First-principles data

Q: What does WC give for Mg3In2Sn3 (space group #71)?
A: The density of states within about 0.2 eV of the Fermi level is 0.410 states/eV per atom.

Task: estimate the r2SCAN+D3(BJ) result for C16F8I2 (space group #14) (pressure: 4 GPa).
Answer: longest distance from C to its first shell of neighbours 1.408 Å and change in volume -16.08 %

Task: estimate the HSE06 result for In4Al3P4Sb3 (space group R3m).
Answer: calculated band gap 0.3 eV

Task: estimate the EAM (force field) result for Ta2Co (space group #140) (uniaxial strain ε = -1.6% along [001]).
Answer: volume 16 Å³ per atom
Measurements on unstrained Ta2Co (I4/mcm) find a volume of 15.49 Å³/atom (diffraction).

Task: estimate the GAM result for CuPS3 (space group #136) (pressure: 1 GPa).
Answer: volume 22 Å³ per atom

Task: estimate the r2SCAN result for ScTiPbN (space group #164) (P-3m1 configuration, 0% heteroatomic pairs).
Answer: density of states within about 0.4 eV of the Fermi level 0.476 states/eV per atom

Q: What does HSE06 give for rock-salt GaTe (space group Fm-3m) (at 2 GPa)?
A: The volume is 24 Å³ per atom.
In experiments on GaTe (C2/m) at ambient pressure, the volume is 29.94 Å³/atom (diffraction).

Q: What does TASK give for Ni6SiGe (space group #166) (uniaxial strain ε = +1.5% along [0001])?
A: The density of states within about 0.4 eV of the Fermi level is 0.650 states/eV per atom.

Task: estimate the r2SCAN result for YPtSiGe (space group #8).
Answer: density 8.493 g/cm³, mean distance to the nearest neighbour 2.593 Å, lattice constant a 17.13 Å, lattice constant b 4.131 Å, lattice constant c 8.505 Å and β of the conventional cell 90.01 °

Task: estimate the HSE06 result for Rb2TlPO4 (space group #44) (in the K2TlPO4 lattice).
Answer: calculated smallest direct gap 5.351 eV and median energy of the optical transitions 11.91 eV

Task: estimate the r2SCAN result for In5AlN4As2 (space group #156).
Answer: formation energy -0.1 eV per atom

Q: What does MVS give for Ti4N5 (space group #87) (sheared by +5.4% between the [110] and [001] axes)?
A: The calculated band gap is 0.0 eV.

Task: estimate the SevenNet-0 (machine-learned potential) result for CeNF (space group R-3m).
Answer: elastic constant C44 50.30 GPa, Poisson's ratio (Hill average) 0.315, longitudinal speed of sound in a polycrystal 5.388 km/s, transverse speed of sound in a polycrystal 2.801 km/s and elastic Debye temperature 381.1 K

Task: estimate the LDA result for ScMnAu2 (space group P4/mmm) (remark: not the ground state).
Answer: magnetic moment 0.8 μB per atom

Task: estimate the PBEsol+DMFT result for ScRhGeAl4 (space group #123).
Answer: calculated band gap 0.0 eV

Task: estimate the rev-vdW-DF2 result for TaMo3S7Te (space group P3m1) (+4.5% shear strain between [11-20] and [1-100]).
Answer: density of states within about 0.4 eV of the Fermi level 0.248 states/eV per atom, energy relative to the unstrained cell 8.906 meV/atom and shear stress 3.249 GPa

Task: estimate the LDA (VWN) result for CaSnO2 (space group #59).
Answer: hole mass (harmonic mean over directions) 0.804 m_e

Q: What does PET-OMAD-S (machine-learned potential) give for RhSn4 (space group #152) (pressure: 2 GPa)?
A: The volume is 22 Å³ per atom.

Task: estimate the r2SCAN result for IrRh6In (space group #123) (uniaxial strain ε = +3% along [001]).
Answer: volume 15 Å³ per atom

Q: What does rev-vdW-DF2 give for CuPbS3 (space group #11) (remark: doubtful: the cell's symmetry or starting geometry may have kept it from a lower structure)?
A: The formation energy is -0.2 eV per atom.

Task: estimate the r2SCAN+rVV10 result for LaYScAlO6 (space group R3) (-1.5% uniaxial strain along [11-20], other dimensions held) (remark: doubtful).
Answer: electron effective mass 3.29 electron masses

Q: What does r2SCAN+rVV10 give for CH3GeNO (space group #62)?
A: The electron effective mass is 1.13 electron masses.

Q: What does PBEsol give for rhombohedral BiFeO3 (space group R3c) (+2% biaxial strain in the (11-20) plane, other dimensions held)?
A: The hole mass (harmonic mean over directions) is 3.041 m_e, the largest spin moment on one atom is 3.566 μB, the energy relative to the unstrained cell is 6.819 meV/atom and the mean in-plane stress, positive in tension is 4.255 GPa.
Experimentally, unstrained BiFeO3 (R3c) has an ordered moment of 3.8 μB (for Fe, approximate).

Q: What does PBEsol+DMFT give for CsRbNbCl4Br2 (space group I-4m2) (-1.5% uniaxial strain along [001])?
A: The largest lasting moment of a d shell in the paramagnet is 0.922 μB and the largest instantaneous moment of a d shell is 1.613 μB.